{"compound": "Rh3La2Ge", "space_group": "#166", "system": "in the Y2Rh3Ge lattice", "method": "HSE06", "computed band gap [eV]": 0.0}
{"compound": "SrB2Se4", "space_group": "#66", "system": "in the SrB2S4 lattice", "method": "r2SCAN", "mean distance to the nearest neighbour [Å]": 2.171, "mean distance from the Se site to its 2 nearest neighbours [Å]": 2.038}
{"compound": "PbSi4C5", "space_group": "I-4", "method": "r2SCAN", "hole mass (harmonic mean over directions) [m_e]": 1.027, "shear modulus (Hill average) [GPa]": 164.6, "Young's modulus (Hill average) [GPa]": 386.6, "elastic constant C11 [GPa]": 384.9, "elastic constant C12 [GPa]": 87.04}
{"compound": "MnMgO3 ilmenite", "method": "r2SCAN", "remark": "not the ground state", "formation energy [eV/atom]": -2.5}
{"compound": "Hf2SnSiO8", "space_group": "#12", "method": "HSE06", "volume [Å³/atom]": 11}
{"compound": "1T-germanium ditelluride", "space_group": "#164", "method": "LDA", "formation energy [eV/atom]": 0.0}
{"compound": "ScYRb2Se4", "space_group": "#10", "system": "+2.4% strain applied along the [001] axis", "method": "PET-OMAD-S (machine-learned potential)", "volume [Å³/atom]": 29}
{"compound": "Zn4SeS2Te", "space_group": "#8", "method": "DD-RSH-CAM", "computed smallest direct gap [eV]": 2.091}
{"compound": "half-Heusler AlLiGe", "method": "HSE06", "computed band gap [eV]": 0.4}
{"compound": "IrTeI", "space_group": "#156", "method": "PET-MAD-S 1.6+D3(BJ) (machine-learned potential)", "lowest optical phonon at the zone centre (negative if imaginary) [cm⁻¹]": 109.8, "mean lattice thermal conductivity at 300 K [W/(m K)]": 12.61, "lattice thermal conductivity across the c axis at 300 K [W/(m K)]": 18.38, "lattice thermal conductivity along the c axis at 300 K [W/(m K)]": 1.066, "mean lattice thermal conductivity at 300 K with a single isotope of each element [W/(m K)]": 12.72}
{"compound": "cobalt monosilicide", "space_group": "#62", "system": "+1.2% biaxial strain parallel to (001)", "method": "SG4", "volume [Å³/atom]": 11}
{"compound": "Al2Hf3B4", "space_group": "#155", "system": "-0.8% strain applied along the [1-100] axis", "method": "PBEsol", "remark": "without LO-TO splitting", "highest zone-center phonon [cm-1]": 770}
{"compound": "ZnAgY4", "space_group": "#123", "method": "HSE06", "volume [Å³/atom]": 27}
{"compound": "LiLa2AuO2Te2", "space_group": "P-4m2", "method": "r2SCAN", "hole mass (harmonic mean over directions) [m_e]": 0.434}
{"compound": "Co3NbS4", "space_group": "#215", "method": "PBEsol", "remark": "not the ground state; doubtful: the run may have ended in a false, metastable or unconverged electronic or spin state", "magnetic moment [μB/atom]": 0.7}
{"compound": "ordered Ba0.5Sr0.5Si2", "space_group": "#20", "method": "PET-OMAD-S (machine-learned potential)", "volume [Å³/atom]": 24}
{"compound": "In2S3", "space_group": "C2/m", "system": "+3% biaxial strain in the (001) plane", "method": "PET-OMat-S+D3(BJ) (machine-learned potential)", "volume [Å³/atom]": 24, "expt.": "unstrained In2S3 (R-3c): volume = 21.83 Å³/atom (diffraction)"}
{"compound": "Sc2HfN3", "space_group": "Immm", "method": "PBEsol", "longitudinal speed of sound in a polycrystal [km/s]": 7.910, "transverse speed of sound in a polycrystal [km/s]": 4.878, "elastic Debye temperature [K]": 716.4}
{"compound": "WYB4", "space_group": "#191", "method": "PBEsol", "bulk modulus [GPa]": 247}
{"compound": "PdCs2H2", "space_group": "#139", "method": "PET-OMat-S (machine-learned potential)", "remark": "without LO-TO splitting", "highest zone-center phonon [cm-1]": 1588}
{"compound": "Zr2NiAs4", "space_group": "P-4m2", "method": "PET-OMat-S (machine-learned potential)", "formation energy [eV/atom]": -0.8}
{"compound": "CoZr5", "space_group": "#123", "system": "in the Ti5Co lattice", "method": "HSE06", "density of states within about 0.2 eV of the Fermi level [states/eV per atom]": 0.626}
{"compound": "Ga2BAlN3P", "space_group": "#6", "method": "r2SCAN", "mean distance from the P site to its 2 nearest neighbours [Å]": 1.998}
{"compound": "Ti2ZrHfSi2", "space_group": "#8", "method": "vdW-DF-cx", "volume [Å³/atom]": 17}
{"compound": "SnPbS2", "space_group": "#38", "method": "M05-2X", "computed band gap [eV]": 3.0, "expt.": "SnPbS2 (Pnma): optical gap = 1.05 eV"}
{"compound": "CoNiAgAl", "space_group": "Pmm2", "method": "PBEsol", "density of states within about 0.2 eV of the Fermi level [states/eV per atom]": 0.890, "mean Fermi velocity [10⁵ m/s]": 2.479, "spin polarisation near the Fermi level [%]": -40.02, "shear modulus (Hill average) [GPa]": 54.76, "Young's modulus (Hill average) [GPa]": 147.4, "largest spin moment on one atom [μB]": 0.835}
{"compound": "Be2HgCd2Se5", "space_group": "#160", "system": "in the Cd2HgBe2S5 lattice", "method": "PBEsol", "lowest optical phonon at the zone centre (negative if imaginary) [cm⁻¹]": -27.19}
{"compound": "AgPtBa2N", "space_group": "#123", "method": "r2SCAN", "volume [Å³/atom]": 26}
{"compound": "GaZnTiMg", "space_group": "#47", "method": "vdW-DF-cx", "volume [Å³/atom]": 16}
{"compound": "Hg2AgBSe4", "space_group": "#82", "system": "-0.8% biaxial strain parallel to (001)", "method": "optPBE-vdW", "computed band gap [eV]": 0.0}
{"compound": "Ca2PtCu3", "space_group": "R-3m", "method": "PBEsol", "formation energy [eV/atom]": -0.4}
{"compound": "Al2In2Sc3N7", "space_group": "#166", "system": "(0001) in-plane biaxial strain of +2%, no out-of-plane cell relaxation", "method": "HSE06", "mean distance to the nearest neighbour [Å]": 2.216, "shortest distance from In to its first shell of neighbours [Å]": 2.293, "longest distance from In to its first shell of neighbours [Å]": 2.318}